With HSE, we obtain for In<sub>2</sub>GaP<sub>2</sub>Sb (P3m1) an average DOS within approximately ±0.2 eV of the Fermi level of 0.043 states/eV per atom, an arithmetic mean of the Voigt and Reuss shear moduli of 31.07 GPa, a polycrystalline Young's modulus (Hill) of 79.50 GPa, a c<sub>11</sub> of 100.6 GPa, a c<sub>12</sub> of 39.79 GPa and a c<sub>13</sub> of 33.42 GPa.
With PET-OMat-S (machine-learned potential), we obtain for BaLa3Pd (I4mm) a formation energy from the elements of -0.1 eV per atom.
Calculations on Mg<sub>2</sub>PtZn (Fm-3m) with WC yield a formation energy from the elements of -0.5 eV per atom.
With r²SCAN, we obtain for Pt<sub>3</sub>Pd<sub>2</sub> (P-3m1) (with the lattice vectors of Pt<sub>3</sub>Au<sub>2</sub>) an average distance from each atom to its closest neighbor of 2.794 Å and an average Pd-site bond length (12 nearest neighbors) of 2.832 Å.
Calculations on Rb<sub>2</sub>SrMgBi<sub>2</sub> (P-4m2) with r²SCAN (remark: without LO-TO splitting) yield an ω<sub>max</sub>(Γ) of 178 1/cm.
When N2 (Pa-3) at ambient pressure is measured, the highest zone-centre phonon is 2328 cm⁻¹ (Raman). With rev-vdW-DF2, we obtain for α-N (Pa-3) (P = 4.5 GPa) (remark: without LO-TO splitting) an ω<sub>max</sub>(Γ) of 2342 1/cm.
With r²SCAN, we obtain for Cd2OS (P3m1) (at 1 GPa) (remark: without LO-TO splitting) an ω<sub>max</sub>(Γ) of 426 1/cm.
With GGA-PBEsol, we obtain for Ba<sub>2</sub>Sc<sub>2</sub>O<sub>5</sub> (C2/m) (with the lattice vectors of Ba<sub>2</sub>In<sub>2</sub>O<sub>5</sub>) a lowest optical phonon frequency at Γ (imaginary shown as negative) of 80.66 1/cm, a one-third of the trace of the high-frequency dielectric tensor of 4.168 and a long-wavelength index of refraction (isotropic average) of 2.041.
With HSE, we obtain for enargite-type Cu<sub>3</sub>PS<sub>4</sub> a calculated bandgap energy of 2.3 eV.
With HSE, we obtain for Pb<sub>6</sub>SiO<sub>8</sub> (F-43m) a V/N of 20 A^3/atom.
Calculations on InPbO<sub>3</sub> (P-31m) with MACE-MPA-0 (machine-learned potential) yield a formation energy from the elements of -1.3 eV per atom.
With r²SCAN, we obtain for KTl<sub>2</sub>TaSe<sub>4</sub> (I-42m) a one-third of the trace of the high-frequency dielectric tensor of 5.859, a long-wavelength index of refraction (isotropic average) of 2.421 and an extraordinary minus ordinary refractive index of -0.306.
Calculations on GdSnO (C2/m) with TM yield an average DOS within approximately ±0.4 eV of the Fermi level of 0.670 states/eV per atom and a largest atomic spin magnetic moment of 6.709 Bohr magnetons.
With LDA, we obtain for Na<sub>3</sub>ClBr<sub>2</sub> (P-3m1) (P = 0.5 GPa) a static ε<sub>r</sub> of 6.
When LiCdPO4 (Pna21) is measured, the volume is 11.54 Å³/atom (diffraction). With MACE-MPA-0+D3(BJ) (machine-learned potential), we obtain for LiCdPO<sub>4</sub> (I-4) a V/N of 13 A^3/atom.
With HSE, we obtain for SrNiAuZn (R3m) a V/N of 22 A^3/atom.
Calculations on Na2TlPSe4 (I-42m) (at 6 GPa) with HSE yield a V/N of 24 A^3/atom.
Calculations on Bi<sub>3</sub>InSe<sub>6</sub> (R3m) with optB88-vdW yield a formation energy from the elements of -0.4 eV per atom.
Calculations on B20 NiSi (P213) (+2.4% uniaxial strain along [001]) with vdW-DF2 yield an average DOS within approximately ±0.2 eV of the Fermi level of 0.385 states/eV per atom, an elastic strain energy of 1.084 meV atom⁻¹ and a uniaxial normal stress (compression negative) of 0.838 GPa.
With LDA, we obtain for TiZr<sub>3</sub>SSe<sub>7</sub> (P3m1) ((0001) plane strained biaxially by +1%) a V/N of 23 A^3/atom.
With HSE, we obtain for ordered TaAl<sub>1.5</sub>In<sub>0.5</sub> (Fmmm) an average DOS within approximately ±0.2 eV of the Fermi level of 0.435 states/eV per atom, an arithmetic mean of the Voigt and Reuss shear moduli of 45.56 GPa, a polycrystalline Young's modulus (Hill) of 118.9 GPa, a ν<sub>VRH</sub> of 0.305, a longitudinal wave speed c<sub>L</sub> in a polycrystal of 4.822 km s⁻¹ and an aggregate shear-wave velocity V<sub>S</sub> of 2.554 km s⁻¹.
With HSE, we obtain for Ag<sub>3</sub>NbSe<sub>4</sub> (P-43m) a calculated smallest direct gap of 2.603 eV.
Calculations on Hf<sub>2</sub>ZrCN<sub>2</sub> (P3m1) (uniaxially strained by -1.5% along [11-20]) with r²SCAN yield a lowest optical phonon frequency at Γ (imaginary shown as negative) of 97.25 1/cm.
With HSE, we obtain for In<sub>3</sub>Al<sub>2</sub>P<sub>4</sub>N (Imm2) a calculated bandgap energy of 1.4 eV.